Simulation summary

Compound & Space group & experiment & Functional & Result \\
\hline
Mn$_{2}$HgS$_{3}$ & P3m1 & - & DFT (PBEsol) & magnetic moment 1.63 Bohr magnetons per atom \\
IrCuAl6 & P-6m2 & - & DFT-LDA & lattice constant a 4.278 angstrom; c 7.554 angstrom; density 5.792 g/cm^3; average nearest-neighbor distance 2.470 angstrom \\
magnesium germanium nitride (MgGeN$_{2}$) & R3m & MgGeN2 (Pna21): band gap 4.28 eV (film, optical transmittance) & mBJ & computed lowest direct bandgap 1.359 eV \\
TlGa$_{3}$AlP$_{5}$ & R3m & - & r2SCAN meta-GGA & lattice constant a 3.932 angstrom; c 48.41 angstrom; density 4.576 g/cm^3; average nearest-neighbor distance 2.378 angstrom \\